At the DFT-HSE06 level, K2CuGa3Se6 [#15] shows a unit-cell parameter a of 11.102 Å, a unit-cell parameter b of 11.143 Å, a unit-cell parameter c of 20.962 Å and a β angle of 97.69 deg.
According to BLYP, LaCuOTe [#129] has a ΔHf of -1.9 eV atom⁻¹.
According to DFT-HSE06, NaInSe2 [#166] has a V/N of 24 A^3/atom. In the lab, NaInSe2 (R-3m) shows a volume of 23.79 Å³/atom (diffraction).
At the MS2 level, Ta4AlC3 [P63/mmc] shows a V/N of 13 A^3/atom. Measurements on it find a volume of 12.64 Å³/atom (293 K, diffraction).
According to r2SCAN+D4, B19 TiPd [#51] (remark: in its own antiferromagnetic order) has a magnetic moment per atom of 0.0 μB/atom.
At the AM05 level, Li2ZnGe [F-43m] shows a V/N of 14 A^3/atom. Experimentally, it has a volume of 14.28 Å³/atom (diffraction).
At the HSE06, corrected for spin-orbit coupling level, CsCdAuS2 [#67] shows a theoretical energy gap of 3.1 eV. In experiments on CsCdAuS2 (phase not stated), the band gap is 3.0 eV.
At the RPBE level, Sr2CuO2Cl2 [I4/mmm] (remark: it relaxed far from the starting structure) shows a ΔHf of -2.0 eV atom⁻¹.